First-principles data

We ran DFT (PBE) on eulytite (Bi4Si3O12) and found that its electronic dielectric constant is 4.19.

We ran RPBE on lead chlorapatite (Pb5P3O12Cl) and found that its electronic dielectric constant is 4.06.

When double perovskite NbInCa2O6 is calculated with BLYP, the electronic dielectric constant is 4.79.

When KI in Fm-3m is calculated with DFT-LDA, the electronic dielectric constant is 3.12. When KI (Fm-3m) is measured, the electronic permittivity is 2.7.

When BaCuB2O5 in C2 is calculated with HSEsol, the electronic dielectric constant is 2.99.

We ran B3LYP on ZnLa2BaO5 in I4/mcm and found that its electronic dielectric constant is 4.09.

When rhombohedral Sb2Te3 in R-3m (on the r2SCAN+rVV10 structure) is calculated with HSE06 hybrid DFT (remark: on the structure from r²SCAN+rVV10), the electronic dielectric constant is 33.8. When it is measured, the electronic permittivity is 51 (in the basal plane).

We ran HSE06+D3 on hexagonal perovskite Nb4Ba5O15 and found that its electronic dielectric constant is 4.42.

When InBr in Cmcm is calculated with DFT-LDA, the electronic dielectric constant is 9.94. Experimentally, it has an electronic permittivity of 6.5.

We ran HSE06 hybrid DFT on zinc-blende ZnSe in F-43m and found that its electronic dielectric constant is 6.04. Experiment gives it an electronic permittivity of 6.1 (300 K).

When FeTmO3 in Pnma is calculated with revPBE, the electronic dielectric constant is 10.5.

When BaEr2ZnO5 in Pnma is calculated with revPBE, the electronic dielectric constant is 4.48.

We ran PBEsol+U on Ba2YbTaO6 in Fm-3m (remark: on the crystal relaxed again in that, with a U of 5.4 eV on Yb) and found that its electronic dielectric constant is 4.80.

We ran DFT (PBEsol) on tetragonal spinel NbZnLiO4 and found that its electronic dielectric constant is 4.61.

We ran r²SCAN with spin-orbit coupling on BiTeI in P3m1 (based on the r²SCAN-rVV10 crystal structure) (remark: by independent particles and with the shift to HSE06's gap) and found that its electronic dielectric constant is 14.8. In the lab, BiTeI (P3m1) shows an electronic permittivity of 19 (in the basal plane).

We ran PBE+D3 on ZnHo2BaO5 in Pnma and found that its electronic dielectric constant is 4.55.